First-principles data

Calculations on MgAl2S4 (space group I-4) with GGA-PBEsol yield a V/N of 22 Å³ per atom. When MgAl2S4 (Pnma) is measured, the volume is 19.10 Å³/atom (diffraction). Calculations on ScLuSe4 (space group P4/nmm) ((2+2) SL) with PET-OMat-S (machine-learned potential) yield a V/N of 21 Å³ per atom. With MACE-MPA-0 (machine-learned potential), we obtain for NiPdSi (space group P4/nmm) a V/N of 13 Å³ per atom. With EAM (force field), we obtain for Zr2Co2Ni (space group Immm) a V/N of 15 Å³ per atom. Calculations on Au3RbKCsAs2 (space group R-3m) ((2+2) SL) with PET-OMAD-S+D3(BJ) (machine-learned potential) yield a V/N of 26 Å³ per atom. With MACE-MPA-0 (machine-learned potential), we obtain for SnAuCu (space group I4/mmm) a V/N of 19 Å³ per atom. Calculations on Mg4HgCdS2Te3Se (space group Cm) ((2+2) SL) with GGA-PBEsol yield a V/N of 29 Å³ per atom. Calculations on TaCo2Al (space group Fm-3m) with PET-OMat-S (machine-learned potential) yield a V/N of 13 Å³ per atom. With GGA-PBEsol, we obtain for GaAlFe2Cr4 (space group Pmmm) ((1+1) SL) a V/N of 11 Å³ per atom. Calculations on CrHfZrSe (space group Amm2) ((1+1) SL) with MACE-MPA-0 (machine-learned potential) yield a V/N of 18 Å³ per atom. Calculations on MgCaGeSiN4 (space group P1) ((2+2) SL) with optPBE-vdW yield a V/N of 12 Å³ per atom. With SevenNet-0 (machine-learned potential), we obtain for ScInN2 (space group Pmm2) (3 + 3 superlattice) a V/N of 15 Å³ per atom.